First-principles data

1. tetragonal TiAg4S4(100) slab (I-42m), thickness t = 8.8 Å: DFT-PBE ionisation energy 5.32 eV
2. zinc-blende MgSe (F-43m), (110) surface, 12.6 Å film: DFT-r2SCAN ionisation energy 6.50 eV
3. trigonal Ga2TeSe (P3m1), sheet, 4 layers thick: r²SCAN+D3(BJ) (remark: doubtful) ionisation energy 4.33 eV
4. BiSb3Se3Te3, neutral Se vacancy (next to 1 Bi and 5 Sb) in a sheet, 20-atom cell: DFT-PBE (remark: doubtful) ionisation energy 4.45 eV
5. CuBiS2 (Pnma), (100) surface, 6.2 Å film: DFT-PBEsol ionisation energy 4.23 eV
6. Na3BiO4 (I-42m), (100) surface, 13.1 Å film: DFT (LDA) ionisation energy 5.81 eV
7. SnGe3 (P3m1), (11-20) surface, 10.4 Å film, hydrogen-capped: DFT-r2SCAN ionisation energy 4.59 eV
8. monoclinic BiCdS2Br(100) slab (C2/m), thickness t = 13.3 Å: HSE06@PBE ionisation energy 5.74 eV
9. ScSb3Se2Te4, Ti substituting for Sb (site 2 of 3) in a sheet, 1 in 6: DFT-HSE06 (remark: doubtful) ionisation energy 5.22 eV
10. t-hafnium dioxide(100) slab, thickness t = 8.9 Å: vdW-DF-cx ionisation energy 5.06 eV
11. monoclinic Bi2Sb2SeTe5 (Pm), sheet, 3 layers thick: DFT (LDA) ionisation energy 5.10 eV
12. SnGeO4 (Cmmm), (100) surface, 12.9 Å film: RPBE ionisation energy 7.70 eV
13. hexagonal VTl2CS(11-20) slab (P-6m2), thickness t = 3.5 Å: DFT-PBEsol ionisation energy 3.60 eV
14. Ga2SeS, neutral missing Ga atom (v_Ga) (next to 1 Ga, 2 S and 1 Se) in a sheet, cell size N_atoms = 36: DFT-PBE (remark: doubtful) ionisation energy 5.81 eV
15. tetradymite-type Sb2SeTe2 (R-3m), sheet, 3 layers: PBE+D3(BJ) ionisation energy 4.63 eV
16. beta-indium(II) selenide (P6_3/mmc), sheet, layer count 1: PBE+D4+SOC ionisation energy 5.97 eV
17. InN, (110) film, about 11 Å thick, with Al for the outermost In: MS2 ionisation energy 5.34 eV
18. laurite (ruthenium disulphide), (001) face, thickness t = 11.2 Å: DFT (LDA) ionisation energy 5.27 eV
19. rhombohedral BiSbI6 (R3), sheet, layer count 1: PBE+D3 ionisation energy 6.20 eV
20. BAlN2, (11-20) film, with a thickness of about 9 Å, orientation given in the ordered crystal's own axes: DFT (LDA) ionisation energy 5.42 eV
21. KYS2 (R-3m), (11-20) surface, 8.1 Å film: DFT-r2SCAN ionisation energy 4.90 eV
22. zinc-blende ZnS (F-43m), (110) surface, 17.1 Å film: DFT-PBE ionisation energy 6.02 eV; vs measured: ionisation energy = 7.5 eV ((110) face, photoemission)
23. PbS, (110) film, about 8 Å thick: DFT-HSE06 ionisation energy 5.09 eV
24. Bi4SeTe5, sheet: HSE06+D3(BJ) ionisation energy 5.69 eV
25. tetragonal SnSi2Ge3(100) slab (I-4m2), film thickness: 6.1 Å, termination: H: DFT-HSE06 ionisation energy 4.88 eV
26. W2MoS3Se3 (Cm), sheet, 2 layers: DFT (LDA) (remark: doubtful) ionisation energy 4.89 eV
27. orthorhombic SnSi3(001) slab (Cmcm), film thickness: 4.0 Å, termination: H: DFT-r2SCAN ionisation energy 5.20 eV
28. trigonal AlInAsP(11-20) slab (P3m1), thickness t = 8.2 Å: DFT-PBE ionisation energy 5.45 eV
29. romarchite (stannous oxide), sheet, layer count 1: r²SCAN+rVV10 ionisation energy 5.74 eV; vs measured: SnO (P4/nmm): ionisation energy = 4.65 eV (film, p-type, measured in air, photoelectron spectroscopy in air)
30. orthorhombic yttrium orthoniobate(010) slab (Imm2), thickness t = 9.9 Å: DFT-r2SCAN ionisation energy 6.96 eV
31. monoclinic Sn2AsPCl2 (Pm), sheet, layer count 1: SCAN (remark: doubtful) ionisation energy 6.01 eV
32. Al2O3, (0001) film, about 11 Å thick, with In for the outermost Al: DFT-r2SCAN ionisation energy 4.69 eV